Simulation summary

Compound, Space group, System, Theory, Remark, Result, experiment
NiAs-type aluminum arsenide, -, -, GFN1-xTB (tight binding), doubtful: it relaxed to a cell whose proportions differ from the given one's by over 8%, V/N 17 Å³ per atom, AlAs (F-43m): volume 22.67 Å³/atom (diffraction)
orthorhombic Zr₂Pt, Immm, -, r2SCAN meta-GGA, -, V/N 20 Å³ per atom, -
TaMo3Se7Te, P3m1, -, HSE06+D3(BJ), -, calculated energy band gap 0.0 eV, -
monoclinic ZrTiV₂S₈, C2/m, -, HSE06+D3(BJ), -, average DOS within approximately ±0.4 eV of the Fermi level 0.084 states/eV per atom; spin polarization around the Fermi energy 60.50 %; ω_max(Γ) of the simulation cell 388.1 cm-1; largest local spin magnetic moment μ_spin 1.065 Bohr magnetons, -
rhombohedral TaSi₃CGe₃, R3m, -, MACE-MPA-0 (machine-learned potential), without LO-TO splitting, highest optical phonon frequency at Γ 444 cm-1, -
NbTiSi4, C2/m, -, PET-OMAD-S (machine-learned potential), without LO-TO splitting, highest optical phonon frequency at Γ 328 cm-1, -
monoclinic ZnSbO₂I, P2₁/m, -, GGA-PBEsol, without LO-TO splitting, highest optical phonon frequency at Γ 583 cm-1, -
monoclinic SrGe₂I₆, C2/m, -, rVV10, -, K0 17 GPa, -
Ga8TeSe7, P3m1, "+1.5% uniaxial strain along [11-20], other dimensions held", rVV10, without LO-TO splitting, highest optical phonon frequency at Γ 280 cm-1, -
tetragonal IrNiSb, P4/nmm, -, r2SCAN+rVV10, -, average DOS within approximately ±0.2 eV of the Fermi level 0.143 states/eV per atom, -
tetragonal NiCu₄Al₅, P4/mmm, -, DFT-LDA, doubtful: it includes the strain energy of another functional's geometry, formation energy per atom -0.3 eV atom⁻¹, -
AlH3, Immm, -, DFT-LDA, -, V/N 8 Å³ per atom, "AlH3 (Pnnm): volume 9.52 Å³/atom (293 K, diffraction)"